Calculated properties

| Formula | Symmetry | Method | Remark | Result | measured |
|---|---|---|---|---|---|
| Ti6NiPd | P4mm, no. 99 | DFT-r2SCAN | - | maximum on-site magnetic moment 0.53 μB; magnetisation μ_0M 0.00 T; spin polarization ratio at the Fermi energy (absolute value) 0.00 %; ferromagnetic stabilization energy relative to the lowest competing magnetic order -8 meV per magnetic atom | - |
| Ti2V3Ru2Cd3 | P4/mmm, no. 123 | DFT-r2SCAN | the magnetic order is undecided | maximum on-site magnetic moment 0.36 μB; magnetisation μ_0M 0.00 T; spin polarization ratio at the Fermi energy (absolute value) 0.00 %; ferromagnetic stabilization energy relative to the lowest competing magnetic order -1 meV per magnetic atom | - |
| RbRu2O6 | Fd-3m, no. 227 | DFT-r2SCAN | - | maximum on-site magnetic moment 1.04 μB; magnetisation μ_0M 0.00 T; spin polarization ratio at the Fermi energy (absolute value) 0.00 %; ferromagnetic stabilization energy relative to the lowest competing magnetic order -52 meV per magnetic atom | - |
| InMoAs22Te12Se24 | P1, no. 1 | r²SCAN+rVV10 | - | maximum on-site magnetic moment 1.97 μB; magnetisation μ_0M 0.00 T; ferromagnetic stabilization energy relative to the lowest competing magnetic order -19 meV per magnetic atom | - |
| molybdenum sesquioxide | Pbcn, no. 60 | r²SCAN+U | - | maximum on-site magnetic moment 1.71 μB; magnetisation μ_0M 0.00 T; ferromagnetic stabilization energy relative to the lowest competing magnetic order -182 meV per magnetic atom | - |
| Sc3C2 | C2/m, no. 12 | DFT-r2SCAN | the magnetic order is undecided | maximum on-site magnetic moment 0.10 μB; magnetisation μ_0M 0.14 T; spin polarization ratio at the Fermi energy (absolute value) 66 % | - |
| Nb2Mn2FeSi | Cmcm, no. 63 | DFT-r2SCAN | - | maximum on-site magnetic moment 2.31 μB; ferromagnetic stabilization energy relative to the lowest competing magnetic order -53 meV per magnetic atom | - |
| Lu6Y6Ni2CuGa3Ge6 | Pm | DFT-r2SCAN | the magnetic order is undecided | maximum on-site magnetic moment 0.10 μB; magnetisation μ_0M 0.03 T; spin polarization ratio at the Fermi energy (absolute value) 19 % | - |
| BaFe10Ge5 | P4/m, no. 83 | DFT-r2SCAN | - | maximum on-site magnetic moment 2.78 μB; magnetisation μ_0M 1.24 T; spin polarization ratio at the Fermi energy (absolute value) 22 %; ferromagnetic stabilization energy relative to the lowest competing magnetic order 87 meV per magnetic atom | - |
| NaPd3 | Pm-3m, no. 221 | DFT-r2SCAN | the magnetic order is undecided | maximum on-site magnetic moment 0.17 μB; magnetisation μ_0M 0.09 T; spin polarization ratio at the Fermi energy (absolute value) 1 %; ferromagnetic stabilization energy relative to the lowest competing magnetic order 1 meV per magnetic atom | - |
| La16MnIr7O48 | P-1, no. 2 | DFT-r2SCAN | the magnetic order is undecided | maximum on-site magnetic moment 2.29 μB; magnetisation μ_0M 0.11 T; spin polarization ratio at the Fermi energy (absolute value) 92 %; ferromagnetic stabilization energy relative to the lowest competing magnetic order -5 meV per magnetic atom | - |
| CeY11Co35GaB24 | Amm2, no. 38 | DFT-r2SCAN | the magnetic order is undecided | maximum on-site magnetic moment 0.72 μB; magnetisation μ_0M 0.05 T; spin polarization ratio at the Fermi energy (absolute value) 7 % | - |
| ZnMn2O3 | C2/m | DFT-r2SCAN | - | maximum on-site magnetic moment 4.19 μB; magnetisation μ_0M 0.00 T; ferromagnetic stabilization energy relative to the lowest competing magnetic order -77 meV per magnetic atom | - |
| V3CrC4 | Pm-3m, no. 221 | DFT-r2SCAN | - | maximum on-site magnetic moment 1.88 μB; magnetisation μ_0M 0.30 T; spin polarization ratio at the Fermi energy (absolute value) 32 %; ferromagnetic stabilization energy relative to the lowest competing magnetic order 64 meV per magnetic atom | - |
| MnNiRh2Ga2 | Immm, no. 71 | DFT-r2SCAN | - | maximum on-site magnetic moment 3.87 μB; magnetisation μ_0M 0.73 T; spin polarization ratio at the Fermi energy (absolute value) 38 %; ferromagnetic stabilization energy relative to the lowest competing magnetic order 28 meV per magnetic atom | - |
| Fe2GaV3O12 | P-1, no. 2 | r²SCAN+U | - | maximum on-site magnetic moment 3.99 μB; magnetisation μ_0M 0.00 T; ferromagnetic stabilization energy relative to the lowest competing magnetic order -8 meV per magnetic atom | - |
| Mn2Au2OS3 | P-6m2 | DFT-r2SCAN | the magnetic order is undecided | maximum on-site magnetic moment 3.73 μB; magnetisation μ_0M 0.00 T; spin polarization ratio at the Fermi energy (absolute value) 0.00 %; ferromagnetic stabilization energy relative to the lowest competing magnetic order -3 meV per magnetic atom | - |
| Fe2Al3Si | Fd-3m, no. 227 | DFT-r2SCAN | - | maximum on-site magnetic moment 1.27 μB; magnetisation μ_0M 0.00 T; spin polarization ratio at the Fermi energy (absolute value) 0.00 %; ferromagnetic stabilization energy relative to the lowest competing magnetic order -39 meV per magnetic atom | - |
| FeCu | Cmme, no. 67 | DFT-r2SCAN | - | maximum on-site magnetic moment 2.89 μB; magnetisation μ_0M 0.00 T; spin polarization ratio at the Fermi energy (absolute value) 0.00 %; ferromagnetic stabilization energy relative to the lowest competing magnetic order -6 meV per magnetic atom | Fe0.5Cu0.5 (alloy, Fm-3m): ordered moment = 2.35 μB (for Fe, low-temperature saturation magnetization); FeCu (alloy, Fm-3m): saturation moment per atom = 1.162 μB (0 K, saturation magnetization) |
| Ni3CoO4 | Cmmm, no. 65 | r²SCAN+U | - | maximum on-site magnetic moment 2.58 μB; magnetisation μ_0M 0.16 T; ferromagnetic stabilization energy relative to the lowest competing magnetic order -98 meV per magnetic atom | - |
| Fe2Co2NiAl5 | R3m | DFT-r2SCAN | the magnetic order is undecided | maximum on-site magnetic moment 2.60 μB; magnetisation μ_0M 0.00 T; spin polarization ratio at the Fermi energy (absolute value) 0.00 %; ferromagnetic stabilization energy relative to the lowest competing magnetic order -3 meV per magnetic atom | - |
| PdAl5F18 | P-1, no. 2 | DFT-r2SCAN | the magnetic order is undecided | maximum on-site magnetic moment 0.65 μB; magnetisation μ_0M 0.04 T; ferromagnetic stabilization energy relative to the lowest competing magnetic order 0.0 meV per magnetic atom | - |
| AlCrV2O6 | R3, no. 146 | DFT-HSE06 | the magnetic order is undecided | maximum on-site magnetic moment 2.48 μB; magnetisation μ_0M 0.36 T; ferromagnetic stabilization energy relative to the lowest competing magnetic order -30 meV per magnetic atom | - |
| CsTiNbVW8Si22N44 | Pm, no. 6 | DFT-r2SCAN | - | maximum on-site magnetic moment 0.38 μB; magnetisation μ_0M 0.00 T; ferromagnetic stabilization energy relative to the lowest competing magnetic order -15.8 meV per magnetic atom | - |